Simulation summary

r2SCAN+rVV10 predicts that hcp Hf has a volume of 22.1 Å³/atom. In the lab, it shows a volume of 22.38 Å³/atom (diffraction). OFR2 predicts that sulvanite Cu3VS4 in P-43m, cubic has a volume of 19.0 Å³/atom. As measured, Cu3VS4 (P-43m) has a volume of 19.59 Å³/atom (diffraction). HSEsol predicts that NbCo3 in P63mc, hexagonal has a volume of 12.7 Å³/atom. optB88-vdW gives spinel CdCr2O4 a volume of 11.5 Å³/atom. Measurements on it find a volume of 11.34 Å³/atom (diffraction). RPBE predicts that K3Cr2P3S12 in P21/c, monoclinic (remark: it relaxed far from the starting structure) has a volume of 31.9 Å³/atom. Measurements on it find a volume of 26.15 Å³/atom (diffraction). r2SCAN0 predicts that CsSbSe2 in P21/c has a volume of 36.9 Å³/atom. Experimentally, CsSbSe2 (P21/c) has a volume of 35.65 Å³/atom (diffraction). AM05 gives CsCl-type TmZn a volume of 20.8 Å³/atom. Experiment gives TmZn (Pm-3m) a volume of 21.70 Å³/atom (diffraction). optB88-vdW predicts that AlV4S8 in F-43m has a volume of 17.6 Å³/atom.